DFT results

Experimentally, CsH (Fm-3m) has a volume of 32.40 Å³/atom (diffraction). We ran DFT (PBEsol) on CsH (R3m) and found that its volume is 30.1 Å³/atom.
We ran r2SCAN meta-GGA on YTaAl4 (F-43m) and found that its volume is 17.7 Å³/atom.
We ran DFT-LDA on Mo5W3 (P4/mmm) (on the lattice of Ta5W3) and found that its density of states within about 0.2 eV of the Fermi level is 0.554 states/eV per atom.
When V4Ni (C2/m) (+3% biaxial strain in the (001) plane) is calculated with DFT (PBEsol), the density of states within about 0.2 eV of the Fermi level is 1.058 states/eV per atom, the energy relative to the unstrained cell is 19.93 meV/atom and the mean in-plane stress, positive in tension is 8.857 GPa.
When Al4RhNi (I422) is calculated with DFT (PBEsol), the lowest optical phonon at the zone centre (negative if imaginary) is 158.0 cm⁻¹, the resistivity from phonons at 300 K (in the basal plane) is 12.69 μΩ cm, the resistivity from phonons at 300 K (along c) is 30.32 μΩ cm, the electron-phonon coupling constant λ is 0.713 and the electrons' mean free path at 300 K is 6.508 nm.
Experiment gives KHSe (R-3m) a formation enthalpy of -35.9 kcal/mol (298 K). When KHSe (I4mm) is calculated with DFT-LDA, the energy of formation is -0.67 eV/atom.
We ran HSE06 hybrid DFT on Ti3C2N (P-3m1) and found that its calculated band gap is 0.00 eV.
When Lu4C2SSe (P-6m2) (on the lattice of Sc4C2SSe) is calculated with DFT-LDA, the calculated band gap is 0.00 eV.
When V2W3CN4 (P3m1) is calculated with HSE06 hybrid DFT, the calculated band gap is 0.00 eV.
When BaPtZnIn (R3m) (+1.5% uniaxial strain along [0001]) is calculated with r2SCAN+SOC, the volume is 26.8 Å³/atom.
When CaZrPd2 (P4/mmm) is calculated with HSE06 hybrid DFT (remark: without LO-TO splitting), the top optical phonon is 199 cm-1.
When Ba2SeS2 (Cmc21) is calculated with r2SCAN+D4, the highest zone-centre vibration of the computed cell is 314.9 cm⁻¹.